{"compound": "amorphous InGaZnO_x (In/Ga/Zn molar ratio 2/2/1)", "system": "12 non-hydroxyl O atoms (those within 4 Å of the defect) at interstitial H (charge +1; as a hydroxyl; nearest metals In at 2.4 Å, In at 2.6 Å, Ga at 2.7 Å, In at 3.1 Å and In at 3.3 Å)", "method": "r2SCAN meta-GGA", "remark": "not checked against measurements; a learned potential made the glass; includes a lasting rearrangement of the glass; without the cell's charged background, about 0.2 eV higher per unit of positive charge", "average initial-state O 1s core-level binding energy shift relative to the same atoms in the defect-free structure [eV]": 0.08}
{"compound": "bare GaN(10-10) surface", "system": "C atom (in C2H5O; bonded to 3 H and C) of reacted EtOH (split into C2H5O (on Ga) and H (on N)), coverage 1.01 per nm²", "method": "HSE06 ΔSCF on r²SCAN+rVV10 geometries", "remark": "its lab check passed, but had no case like this; other products may be lower", "C 1s XPS binding energy referred to the vacuum level of the surface before adsorption and calibrated to a single measured peak [eV]": 289.43}
{"compound": "amorphous In-Ga-Zn oxide (In:Ga:Zn = 2:1:2)", "system": "O atom (bonded to 2 Ga and 1 Zn; 3.81 Å from the defect) at interstitial H (charge -1; as H on metal; nearest metals Zn at 1.7 Å, Zn at 1.7 Å, In at 2.7 Å, In at 3.2 Å and Zn at 3.4 Å)", "method": "HSE06 on r²SCAN geometries", "remark": "such values missed their lab check; a learned potential made the glass; usually not the lowest form at this charge", "¹⁷O quadrupole coupling C_Q (eQV_zz/h) [MHz]": -5.17}
{"compound": "gaseous CHF2CN", "system": "name: difluoroacetonitrile", "method": "B2GP-PLYP-D3(BJ)//ωB97X-D3(BJ)", "remark": "not checked against measurements; the ion is at best metastable; a dipole-bound anion wouldn't show in this basis", "EA (adiabatic, highly elongated anion geometry) [eV]": -0.18}
{"compound": "bixbyite indium oxide", "space_group": "Ia-3", "system": "Bi_In, on the In site with 6 O neighbours at a mean 2.19 Å, net spin 1 μB at charge +1 and 0 μB at charge 0", "method": "HSE06 hybrid DFT", "(+/0) thermodynamic transition level above the valence band edge [eV]": 1.75, "(+/0) thermodynamic transition level below the conduction band edge [eV]": 0.86}
{"compound": "atomic H adsorbed on bare InAs(110)", "system": "coverage 0.64 per nm²", "method": "RPBE-D3//r²SCAN+rVV10", "remark": "the same calculation in r2SCAN+rVV10 missed its lab check", "adsorption energy, defined as E(adsorbate/surface) − E(surface) − E(free adsorbate) [eV]": -1.76, "binding energy relative to ½ H2 (negative = more stable than ½ H2) [eV]": 0.52}
{"compound": "zinc-blende ZnSe", "system": "Sb_Se", "method": "DD-RSH-CAM", "remark": "a charge may not be stable; this method missed its lab check", "maximum stable charge state, q_max [e]": 3, "lowest value of q among the stable charge states [e]": -1}
{"compound": "amorphous InGaZnO_x (In/Ga/Zn molar ratio 1/3/6)", "system": "O atom (neighbours Ga at 1.89 Å (which has 4 O), Ga at 1.90 Å (3 O), Zn at 2.22 Å (4 O), Zn at 2.32 Å (5 O); 2.78 Å from the defect) at an O vacancy (charge +1; the missing O was bonded to 2 Ga and 1 Zn; nearest metals Ga at 1.8 Å, Zn at 2.2 Å, Ga at 2.3 Å, Zn at 3.1 Å and Ga at 3.1 Å)", "method": "LAK on r²SCAN geometries", "remark": "not checked against measurements; a learned potential made the glass; it may ionize in a larger cell; this form is never the stable one in HSE06", "Fermi contact coupling A_iso of ¹⁷O [MHz]": -84.0, "smallest-magnitude principal value of the ¹⁷O hyperfine tensor [MHz]": -72.0, "principal value of A(¹⁷O) with the second-largest magnitude [MHz]": -72.0, "principal ¹⁷O hyperfine coupling constant of largest magnitude [MHz]": -109}
{"compound": "Hf(OiPr)4 adsorbed on 4H-SiC(0001), with one OH on each top Si atom", "system": "coverage 0.56 per nm², intact", "method": "HSE06-D3//r²SCAN+rVV10", "remark": "not checked against measurements; an idealized termination; counts from the monomer, though the vapour can be largely dimers", "adsorption energy, defined as E(adsorbate/surface) − E(surface) − E(free adsorbate) [eV]": -1.16}
{"compound": "intermediate in the aqueous oxidation of the Ge-H bond of Ge(SiH3)F2-H (a cluster model of SiGe) by HO2⁻", "system": "3 further explicit waters, etchant at 1 mol/L, multistep oxidation; at this point: adduct", "method": "ωB97M-V/SMD//B3LYP-D4", "Wiberg bond index of the Ge–H bond to the leaving group": 0.91, "intrinsic atomic orbital partial charge on the central germanium atom [e]": 1.06, "IAO partial charge of the leaving hydrogen atom [e]": -0.11, "Wiberg bond order of the new Ge–O bond": 0.65}
{"compound": "wurtzite zinc oxide", "space_group": "P63mc", "system": "V_Zn–Al_Zn complex, charge +1, spin 1, about Cs symmetry, nucleus: O with 4 Zn at 1.95 to 1.99 Å, 3.02 Å from the atom with the most spin, mean of 2 alike", "method": "r²SCAN on HSE06 geometries", "remark": "in a test radical the isotropic part was over 25% off the all-electron value", "isotropic ¹⁷O hyperfine constant A_iso [MHz]": -2.90, "¹⁷O dipolar hyperfine coupling T (A∥ = a_iso + 2T) [MHz]": -4.17}
{"compound": "CH3C(O)N on Cu(111)", "method": "RPBE//rev-vdW-DF2", "remark": "the same calculation in rev-vdW-DF2 missed its lab check", "formation energy ΔEf with respect to gaseous CH4, NH3, H2O and H2 [eV]": 3.93}
{"compound": "bare Mo(110) slab", "system": "intact adsorbed NF3, coverage 0.89 per nm²", "method": "r²SCAN on r²SCAN+rVV10 geometries", "remark": "at best metastable, as a reacted form is lower", "WF after adsorption [eV]": 4.51}
{"compound": "zinc-blende GaAs", "space_group": "F-43m", "system": "Y migration by the vacancy mechanism, path: the lowest for long-range travel, on Ga's site, paired with a vacancy of Ga, charge -3", "method": "HSE06 hybrid DFT", "remark": "the same calculation in r2SCAN missed its lab check", "lowest eigenvalue of the saddle-point elastic dipole tensor relative to the orientation-averaged ground state (positive for lattice expansion) [eV]": -5.8, "intermediate principal value of the saddle-point elastic dipole tensor relative to the orientation-averaged ground state (positive = expansive) [eV]": 3.2, "largest principal value of the saddle-point elastic dipole tensor relative to the orientationally averaged ground-state dipole tensor (positive for lattice expansion) [eV]": 4.8}
{"compound": "SiMe3(NMe2) adsorbed on bare In0.5Ga0.5As(110)", "system": "coverage 0.69 per nm², intact", "method": "RPBE-D3//r²SCAN+rVV10", "remark": "the same calculation in r2SCAN+rVV10 missed its lab check; the alloy is an ordered stand-in", "adsorption energy, defined as E(adsorbate/surface) − E(surface) − E(free adsorbate) [eV]": -0.86}
{"compound": "Ir (iridium)", "space_group": "Fm-3m", "system": "interstitial C paired with Al substituting for Ir, 108-site supercell", "method": "r2SCAN meta-GGA", "d(Al–C) in the lowest-energy structure found [Å]": 3.40}
{"compound": "amorphous SiO2 surface bearing 4.1 OH groups per nm²", "system": "reaction [C4H10O2Si]H* + RuO4 → [C4H10O2Si]ORuO2(OH)* at a full inhibitor layer of butyltrihydroxysilane (bound by Si(nBu)(OH)3 + H* → SiC4H11O2* + H2O; 2.8 per nm²), 1.45 nm² cell, gas at 10 Pa", "method": "transition-state theory on r²SCAN+rVV10", "remark": "not checked against measurements; one patch of a glass that a learned potential made; the slab has a lower form; with estimated vibrations", "Arrhenius Ea of the reaction from the adsorbed state at 250 °C [eV]": 1.06, "log10 of the frequency factor for reaction of the adsorbed molecule in s⁻¹ at 250 °C": 12.3, "log k (base 10, k in s⁻¹) for the surface reaction from the adsorbed state at 250 °C": 2.1, "decadic logarithm of the reverse reaction rate constant, k in s⁻¹, at 250 °C": -0.9, "log10 of the forward turnover frequency in s⁻¹ at 250 °C, neglecting the reverse reaction": -5.6}
{"compound": "P21/c monoclinic phase of HfO2 with N dopants at 3.12% of anion sites and charge-neutralizing O vacancies at 1.56% of sites", "system": "stress-free, Hf32O61N2 cell", "method": "r2SCAN meta-GGA", "remark": "not checked against measurements", "ΔE vs. Pca2_1 [meV per formula unit]": -69.9}
{"compound": "amorphous hydrogenated silicon carbide (a-SiC:H) containing 42 at.% hydrogen (Si40C44H60 model)", "system": "reaction Si-Si + HF → Si-F + H-Si of one molecule with one Si-Si bond, at one 2.4 Å bond picked for a low transition state, with the attacked Si bonded to 3 C and 1 Si, and the leaving Si to 3 C and 1 Si at angles of 96°, 101° and 118° to the bond", "method": "rev-vdW-DF2 on r²SCAN+rVV10 geometries", "remark": "the same calculation in r2SCAN+rVV10 missed its lab check on reaction energies; the glass is a bond-switching model", "energy of the product minus that of the free molecule plus the empty glass [eV]": -0.62}
{"compound": "amorphous HfO2 surface bearing 6.7 OH groups per nm²", "system": "reaction O-H* + Hf(NMe2)4 → O-Hf(NMe2)3* + HNMe2 (Hf(NMe2)4 = tetrakis(dimethylamido)hafnium), 1.19 nm² cell", "method": "r²SCAN+rVV10", "remark": "one patch of a glass that a learned potential made", "Hf–O bond length of the newly formed bond in the product [Å]": 2.14}
{"compound": "an adlayer of CH3 on Co/Si-terminated CoSi(100)", "system": "1.17 nm² cell", "method": "r²SCAN+rVV10//rev-vdW-DF2", "remark": "not checked against measurements; the slab's lower magnetic state isn't used", "average adsorption energy per adsorbate at a coverage of 0.9 nm⁻² (negative if bound) [eV]": -2.27, "average adsorption energy per adsorbate at a coverage of 3.4 nm⁻² (negative if bound) [eV]": -2.23, "average adsorption energy per adsorbate at a coverage of 5.1 nm⁻² (negative if bound) [eV]": -2.21, "average adsorption energy per adsorbate at a coverage of 6.8 nm⁻² (negative if bound) [eV]": -2.05, "average adsorption energy per adsorbate at a coverage of 8.5 nm⁻² (negative if bound) [eV]": -1.91, "average adsorption energy per adsorbate at a coverage of 10.2 nm⁻² (negative if bound) [eV]": -1.67}
{"compound": "alpha-alumina", "system": "O_i–Ge_Al complex, charge -3, atom: Ge with 7 O at 1.98 to 2.54 Å, part of the defect", "method": "r²SCAN ΔSCF", "remark": "such values missed their lab check", "Ge 2p XPS chemical shift vs. Ge on the Al site (q = +1) [eV]": -4.20, "Ge 2p initial-state CLS vs. Ge_Al (q = +1) [eV]": -4.06, "final-state contribution to the Ge 2p core-level shift relative to Ge on the Al site in charge state +1 [eV]": -0.14}
{"compound": "reaction Al(CH3)2(Cp)* → Al(CH3)(Cp)* + CH3* on Al-terminated RuAl(100)", "method": "harmonic transition-state theory on rev-vdW-DF2", "remark": "this method missed its lab check on barriers", "log₁₀ of the forward rate constant kf (s⁻¹) at 200 °C": 5.1, "log₁₀ of the forward rate constant kf (s⁻¹) at 300 °C": 6.5, "log₁₀ of the forward rate constant kf (s⁻¹) at 400 °C": 7.5, "log10 of the reverse reaction rate per site in s⁻¹ at unit coverages and 300 °C": 6.9, "log10 of the reactive sticking probability at 300 °C": 0.0}
{"compound": "rutile TiO2 with 1 Mg for Ti and 1 O vacancy in 8 formula units", "system": "lowest arrangement found, (001) film at 0% biaxial strain, space group Cm, the ideal rutile cell's axes a ≤ b", "method": "DFT (PBEsol)", "remark": "not checked against measurements", "lattice constant a [Å]": 4.610, "b lattice parameter [Å]": 4.610, "c-axis length [Å]": 2.974, "V/f.u. [Å3]": 31.59, "maximum deviation from 90° of the angles between lattice vectors [deg]": 1.6}
{"compound": "gas-phase reaction LaCp2Ph → LaCp2 + Ph", "method": "PBE0-D3(BJ)", "remark": "not checked against measurements", "bond dissociation enthalpy, ΔH_298 [kJ/mol]": 311.5, "ΔS(298 K, 1 bar) for the reaction [J/(mol K)]": 158}
{"compound": "isolated system of one neutral argon atom and one neutral hafnium atom", "system": "lowest electronic state found, head-on collision, by centre-of-mass energy", "method": "scalar-relativistic ωB97M-V", "remark": "not checked against measurements; lacks spin-orbit coupling, which matters here", "minimum internuclear distance at a collision energy of 1 eV [Å]": 2.364, "minimum internuclear distance at a collision energy of 3 eV [Å]": 2.037, "minimum internuclear distance at a collision energy of 10 eV [Å]": 1.704, "minimum internuclear distance at a collision energy of 30 eV [Å]": 1.403, "minimum internuclear distance at a collision energy of 100 eV [Å]": 1.087}
{"compound": "2×1-reconstructed Si(001) with all other surface sites terminated by Cl", "system": "reaction NH3(g) → NH2* + H* (dissociative adsorption) at the two atoms of one dimer (bare Si and bare Si), 2.36 nm² cell", "method": "RPBE//r²SCAN+rVV10", "remark": "r2SCAN+rVV10 missed its lab check on barriers", "E_act (adsorbed reactants → TS) [eV]": 1.04, "TS energy relative to isolated reactants [eV]": -0.35, "reverse barrier [eV]": 1.60}
{"compound": "gas-phase reaction W(OiPr)5 → W(OiPr)4 + OiPr", "method": "a collision-limit estimate on r²SCAN-D4//PBE0-D3(BJ)", "remark": "not checked against measurements", "upper bound on log10(k∞/s⁻¹) at 200 °C": -16.0, "upper bound on log10(k∞/s⁻¹) at 300 °C": -9.7, "upper bound on log10(k∞/s⁻¹) at 400 °C": -5.3}
{"compound": "Cr3Si-type AlMo3", "system": "r2SCAN structure", "method": "LAK + Boltzmann transport with a constant relaxation time", "remark": "the same calculation in r2SCAN missed its lab check on Hall coefficients for a constant mean free path; the mean Hall coefficient's sign depends on the scattering that is assumed", "low-field Hall coefficient R0 at T = 295 K [×10⁻¹⁰ m³/C]": -0.346}
{"compound": "bare TiN(100) surface", "system": "reaction Mo(MeCp)(CO)2(NO) → O* + C8H7MoNO2* (Mo(MeCp)(CO)2(NO) = dicarbonyl(methylcyclopentadienyl)(nitrosyl)molybdenum) at a full inhibitor layer of acetylacetone (enol) (bound by Hacac → C5H7O2* + ½ H2; 3.4 per nm²), 1.78 nm² cell", "method": "r²SCAN+rVV10", "Bader partial charge on the reacting Ti atom in the transition-state structure [e]": 2.02, "Bader partial charge on the reacting N atom in the transition-state structure [e]": -0.61, "Bader partial charge on the reacting O atom in the transition-state structure [e]": -0.80}
{"compound": "TlMg2Li", "space_group": "Fm-3m", "method": "DFT (PBEsol)", "remark": "the lattice has imaginary phonons at 295 K in one or more functionals", "lattice constant a [Å]": 6.907, "measured": "a = 6.837 Å (diffraction)"}
{"compound": "Pca2_1 Hf0.5Zr0.5O2 (111) slab in vacuum (5 cation layers)", "system": "polar axis c, Hf and Zr in alternate planes, at +1.5% biaxial strain, with 1 × (OH⁻ added on the positive face and H⁺ added on the negative face) per 47 Å² cell", "method": "r²SCAN+rVV10", "remark": "not checked against measurements", "mean bond length ⟨d⟩ between OH and its 2 cation neighbours on the face with negative bound charge [Å]": 2.21, "mean Bader charge on OH bonded to 2 cations at the negative polar face [e]": -0.71}